{"compound": "Zn7S2Se5", "space_group": "#160", "system": "under uniaxial strain of +1.5% in the [0001] direction", "method": "LDA", "volume [A^3/atom]": 21.1}
{"compound": "AgHgAsS3", "space_group": "#9", "system": "+1.6% biaxial strain in (010), no Poisson relaxation", "method": "GGA-PBE", "strain energy per atom [meV per atom]": 2.213, "mean biaxial stress (tension positive) [GPa]": 0.994}
{"compound": "alpha-Sr2CrO4", "space_group": "I4/mmm", "system": "at 6 GPa", "method": "SevenNet-0 (machine-learned potential)", "volume [A^3/atom]": 12.8, "experiment": "Sr2CrO4 (Pna21) at ambient pressure: volume 14.80 Å³/atom (diffraction)"}
{"compound": "L10 NiCu", "space_group": "P4/mmm", "system": "-2.4% biaxial strain in the (001) plane, other dimensions held", "method": "GGA-PBEsol", "mean nearest-neighbour (NN) spacing [Å]": 2.408, "shortest Ni–X distance (X in the first shell) [Å]": 2.408, "distance from nickel to the furthest atom in its first coordination sphere [Å]": 2.459}
{"compound": "HfGeSi4N8", "space_group": "#160", "system": "-2% (10-10) biaxial strain", "method": "r²SCAN", "conduction-band effective mass [m_0]": 0.38}
{"compound": "Sr2MnO3Cl", "space_group": "P4/nmm", "system": "spins ferromagnetic", "method": "LDA", "volume [A^3/atom]": 14.7, "experiment": "Sr2MnO3Cl (P4/nmm): volume 15.60 Å³/atom (diffraction)"}
{"compound": "Sn3GeSi2N8", "space_group": "#6", "system": "6 GPa", "method": "GGA-PBEsol", "volume [A^3/atom]": 12.8}
{"compound": "alpha-Sn", "space_group": "Fd-3m", "method": "LDA", "density of electronic states g(E) within roughly 0.2 eV on either side of the Fermi level [states/eV per atom]": 0.101, "arithmetic mean of the Voigt and Reuss shear moduli [GPa]": 27.71, "VRH-averaged elastic modulus E [GPa]": 69.15, "elastic tensor component C11 [GPa]": 72.21, "elastic tensor component C12 [GPa]": 32.36, "elastic tensor component C44 [GPa]": 34.57, "experiment": "C11 69 GPa (inelastic neutron scattering), C12 29.3 GPa (gray tin), C44 32 GPa (inelastic neutron scattering data); Sn (tetragonal, I41/amd): shear modulus 20.4 GPa (polycrystal); Sn (β (tetragonal), I41/amd): Young's modulus 44 GPa"}
{"compound": "Ta2CoCu", "space_group": "#123", "method": "GGA-PBE", "density of electronic states g(E) within roughly 0.2 eV on either side of the Fermi level [states/eV per atom]": 0.914, "average band velocity magnitude at E_F [10⁵ m/s]": 4.149}
{"compound": "Ca2BiTaO6", "space_group": "Pmm2", "method": "GGA-PBEsol", "ρ [g/cm3]": 5.764, "mean nearest-neighbour (NN) spacing [Å]": 2.048, "cell parameter a [Å]": 3.873, "length of lattice vector b [Å]": 7.779, "lattice parameter c [Å]": 5.413, "Ca-site bond length averaged over the 8 nearest neighbours [Å]": 2.696}
{"compound": "TiNb2TaC4", "space_group": "#10", "system": "+2.4% biaxial strain in (100), no Poisson relaxation", "method": "PET-OMat-S (machine-learned potential)", "strain energy per atom [meV per atom]": 25.08, "mean biaxial stress (tension positive) [GPa]": 14.47}
{"compound": "H2NiO2", "space_group": "P-3m1", "system": "+0.75% biaxial strain in the (0001) plane", "method": "rev-vdW-DF2", "total magnetic moment per atom [Bohr magnetons per atom]": 0.40}
{"compound": "HfZr2CN2", "space_group": "#156", "system": "under uniaxial strain of +1.2% in the [0001] direction", "method": "GGA-PBEsol", "density of electronic states g(E) within roughly 0.2 eV on either side of the Fermi level [states/eV per atom]": 0.284, "strain energy per atom [meV per atom]": 1.992, "uniaxial stress (tension positive) [GPa]": 4.455}
{"compound": "SrZn2Sb2", "space_group": "#164", "system": "+3% strain along [11-20], no Poisson relaxation", "method": "r²SCAN", "mean nearest-neighbour (NN) spacing [Å]": 2.846, "shortest Zn–X distance (X in the first shell) [Å]": 2.716, "distance from zinc to the furthest atom in its first coordination sphere [Å]": 2.794}
{"compound": "Pd2GeSi", "space_group": "#21", "method": "LAK", "density of electronic states g(E) within roughly 0.2 eV on either side of the Fermi level [states/eV per atom]": 0.345, "average band velocity magnitude at E_F [10⁵ m/s]": 5.887}
{"compound": "wurtzite AlSb", "space_group": "P63mc", "system": "-2.4% biaxial strain in the (11-20) plane", "method": "GGA-PBE", "remark": "doubtful", "one-third of the trace of the high-frequency dielectric tensor": 11.59, "zero-frequency electronic refractive index (directional average)": 3.404, "experiment": "unstrained AlSb (F-43m): electronic permittivity 10.24 (300 K), refractive index 3.2 (optical region)"}